Simulation summary

When CsCl-type ZnY is calculated with r2SCAN meta-GGA (remark: without LO-TO splitting), the top zone-centre optical mode is 149 1/cm.
We ran r2SCAN meta-GGA on Co (space group Fm-3m) and found that its V/N is 10.9 Å^3/atom. Experimentally, it has a volume of 11.13 Å³/atom (diffraction).
When Cu$_2$LiNaSe$_2$ (space group P4mm, no. 99) is calculated with DFT (PBEsol), the calculated band gap is 0.31 eV.
When SbGa$_2$As$_3$ (space group P3m1, no. 156) is calculated with DFT-LDA, the heat of formation is -0.01 eV atom⁻¹.
We ran PET-OMat-S (machine-learned potential) on NbHf$_2$AlO$_8$ (space group Cmm2, no. 35) and found that its wavenumber of the lowest-lying optical phonon at the Brillouin zone centre (negative if imaginary) is 60.52 1/cm.
We ran MS2 on Mo$_3$TaS$_5$Te$_3$ (space group Pm, no. 6) ([100] axis strained uniaxially by +2.4%) and found that its mean density of states in a window of roughly ±0.4 eV centred on E$_F$ is 0.292 states/eV per atom.
We ran HSE06@PBE on ZnMg$_2$O$_3$ (space group I4/mmm, no. 139) (+1.5% shear deformation between [001] and [110]) and found that its calculated direct band gap is 5.042 eV.
When MoW$_2$Si$_6$ (space group C222, no. 21) ((010) biaxial strain, ε = -2%) is calculated with DFT (PBEsol), the wavenumber of the lowest-lying optical phonon at the Brillouin zone centre (negative if imaginary) is 160.7 1/cm.
When wurtzite CdSe (space group P6$_3$mc, no. 186) ([11-20] axis strained uniaxially by +3%) is calculated with Stillinger-Weber (force field), the wavenumber of the lowest-lying optical phonon at the Brillouin zone centre (negative if imaginary) is 72.81 1/cm.
When SiGe (space group Imm2, no. 44) ((100) biaxial strain, ε = -0.75%) is calculated with Tersoff (force field), the V/N is 21.0 Å^3/atom.
We ran MACE-MPA-0 (machine-learned potential) on Ta$_2$LiNaO$_6$ (space group Cmmm, no. 65) and found that its G$_H$ is 104.0 GPa, its VRH-averaged elastic modulus E is 251.5 GPa, its ν$_{VRH}$ is 0.209, its longitudinal sound velocity v$_l$ (polycrystalline) is 6.464 km/s, its transverse sound velocity v$_t$ of the polycrystalline aggregate is 3.919 km/s and its Debye temperature from elastic wave velocities is 563.7 K.
When NbLiSO (space group Pmm2, no. 25) is calculated with r2SCAN+rVV10, the mean density of states in a window of roughly ±0.4 eV centred on E$_F$ is 0.316 states/eV per atom.
We ran DFT (PBE) on W$_2$Nb$_2$C$_3$N (space group Fmm2, no. 42) and found that its V/N is 10.9 Å^3/atom.
When WMoS3Se (space group P3m1) is calculated with PBE+D3(BJ), the V/N is 17.9 Å^3/atom.
We ran DFT (PBEsol) on Al$_2$Sc$_3$N$_5$ (space group R-3m, no. 166) and found that its conduction-band effective mass is 0.32 m0.
We ran rev-vdW-DF2 on GeScSbTe4 (space group R3m) (+0.8% biaxial strain in the (0001) plane) and found that its V/N is 30.2 Å^3/atom.
We ran PBE+D3(BJ) on Al2B4N3P3 (space group Amm2) and found that its lattice parameter along the a axis is 6.412 angstrom, its cell parameter along the b axis is 3.088 angstrom, its c-axis lattice parameter is 16.17 angstrom, its ρ is 2.408 g/cc and its average nearest-neighbour interatomic distance is 1.661 angstrom.
We ran DFT-LDA on LaTi$_3$B (space group Pm-3m, no. 221) (with the lattice vectors of Sc$_3$LaB) and found that its mean density of states in a window of roughly ±0.2 eV centred on E$_F$ is 2.165 states/eV per atom.
When CdCrSTe (space group P3m1, no. 156) is calculated with r2SCAN meta-GGA, the magnetic moment per atom is 0.96 μB per atom.
We ran DFT (PBE) on CoCs$_3$Br$_5$ (space group I4/mcm, no. 140) ((001) biaxial strain, ε = -1%) and found that its maximum spin magnetic moment on a single atom is 2.373 μ_B, its E$_{strained}$ − E$_{unstrained}$ is 0.277 meV/atom and its mean in-plane normal stress in the tension-positive convention is -0.135 GPa.
When Pd$_3$Pt$_2$Fe$_3$ (space group P-4m2, no. 115) is calculated with PET-OMat-S (machine-learned potential), the bulk modulus is 142 GPa.
When Sn$_2$ZrN$_4$ (space group R3m, no. 160) is calculated with rev-vdW-DF2, the conduction-band effective mass is 0.18 m0.
When Sn4SiGe5 (space group R3m) is calculated with r2SCAN meta-GGA, the mean density of states in a window of roughly ±0.2 eV centred on E$_F$ is 0.079 states/eV per atom.
We ran PBE+D3(BJ) on Mo$_3$WS$_3$Se$_5$ (space group P3m1, no. 156) (+4.5% shear deformation between [0001] and [1-100]) and found that its E$_{strained}$ − E$_{unstrained}$ is 2.556 meV/atom and its stress in shear is 0.883 GPa.
We ran r2SCAN meta-GGA on Sn2ZrSiGe4 (space group Pm) and found that its heat of formation is 0.17 eV atom⁻¹.
When Ge$_3$Si$_5$ (space group P3m1, no. 156) is calculated with Tersoff (force field), the V/N is 21.0 Å^3/atom.
When Al$_2$TaTi (space group P3m1, no. 156) ((0001) biaxial strain, ε = -2.4%) is calculated with DFT (PBE), the V/N is 16.6 Å^3/atom.
We ran MACE-MPA-0 (machine-learned potential) on AgLiClBr (space group P4/mmm, no. 123) ((100) biaxial strain, ε = +1.2%) and found that its E$_{strained}$ − E$_{unstrained}$ is 0.885 meV/atom and its mean in-plane normal stress in the tension-positive convention is 0.530 GPa.
We ran DFT (PBE) on NbMo3Si3Ge (space group Pm) and found that its mean density of states in a window of roughly ±0.2 eV centred on E$_F$ is 0.477 states/eV per atom.
When Mn$_4$Pt$_4$CoFe$_3$ (space group Pmm2, no. 25) is calculated with PET-OMat-S (machine-learned potential), the G$_H$ is 86.64 GPa, the VRH-averaged elastic modulus E is 218.8 GPa, the ν$_{VRH}$ is 0.263, the longitudinal sound velocity v$_l$ (polycrystalline) is 4.597 km/s, the transverse sound velocity v$_t$ of the polycrystalline aggregate is 2.608 km/s and the Debye temperature from elastic wave velocities is 364.2 K.
We ran DFT-LDA on anatase-type SnO$_2$ ([001] axis strained uniaxially by +2%) (remark: without LO-TO splitting) and found that its top zone-centre optical mode is 753 1/cm. Measurements on unstrained SnO2 (rutile (cassiterite), P42/mnm) find a highest zone-centre phonon of 773 cm⁻¹ (Raman).
When CdZn3STe3 (space group Pm) (+2% biaxial strain in the (001) plane) is calculated with PET-OMat-S (machine-learned potential), the V/N is 29.2 Å^3/atom.